Simulation summary

When Fe2TeO6 (tetragonal, P42/mnm) is measured, the ordered moment is 4.2 μB (for Fe, neutron diffraction). Fe2TeO6 (P21, no. 4) was studied in r2SCAN+rVV10, where its largest atomic moment equals 3.78 μB, its magnetisation equals 0.00 T and its lead of parallel spins over the best other order equals -204 meV per magnetic atom. MnCoAl2 (I4/mmm, no. 139) was studied in PBE, where its largest atomic moment equals 2.38 μB, its magnetisation equals 0.00 T, its size of the spin polarisation at Fermi level equals 0.0 % and its lead of parallel spins over the best other order equals -65 meV per magnetic atom. Within HSE06, RbMnCrSe2 (I-4m2, no. 119) is found to have a largest atomic moment of 4.26 μB and a magnetisation of 0.00 T. Experimentally, RbFeO2 (Pbca) has an ordered moment of 3.925 μB (for Fe, neutron powder diffraction). Within PBE, RbFeO2 (I-42d) is found to have a largest atomic moment of 3.19 μB, a magnetisation of 0.00 T and a lead of parallel spins over the best other order of -658 meV per magnetic atom. Mn2SbAs (P-3m1) was studied in r2SCAN, where its largest atomic moment equals 3.88 μB, its magnetisation equals 1.11 T, its size of the spin polarisation at Fermi level equals 9 % and its lead of parallel spins over the best other order equals 22 meV per magnetic atom. Re2FeB (Cmcm, no. 63) was studied in r2SCAN, where its largest atomic moment equals 2.45 μB, its magnetisation equals 0.59 T, its size of the spin polarisation at Fermi level equals 8 % and its lead of parallel spins over the best other order equals 14 meV per magnetic atom. Ca2CoNi3 (R-3m, no. 166) was studied in r2SCAN, where its largest atomic moment equals 1.72 μB, its magnetisation equals 0.27 T, its size of the spin polarisation at Fermi level equals 36 % and its lead of parallel spins over the best other order equals 90 meV per magnetic atom. CoAl2CrO6 (Cm, no. 8) was studied in PBE, where its largest atomic moment equals 2.33 μB, its magnetisation equals 0.00 T and its lead of parallel spins over the best other order equals -20 meV per magnetic atom. Na2CoNH2 (Immm) was studied in r2SCAN, where its largest atomic moment equals 0.94 μB, its magnetisation equals 0.00 T, its size of the spin polarisation at Fermi level equals 0.0 % and its lead of parallel spins over the best other order equals -92 meV per magnetic atom. Within r2SCAN, Mn2GeP (Pmma, no. 51) is found to have a largest atomic moment of 3.38 μB, a magnetisation of 1.19 T, a size of the spin polarisation at Fermi level of 5 % and a lead of parallel spins over the best other order of 69 meV per magnetic atom. Fe(OH)2F (C2) was studied in r2SCAN, where its largest atomic moment equals 3.92 μB, its magnetisation equals 0.00 T and its lead of parallel spins over the best other order equals -209 meV per magnetic atom. Within r2SCAN+U, Ni2B6O11 (C2, no. 5) is found to have a largest atomic moment of 1.71 μB, a magnetisation of 0.00 T and a lead of parallel spins over the best other order of -6 meV per magnetic atom.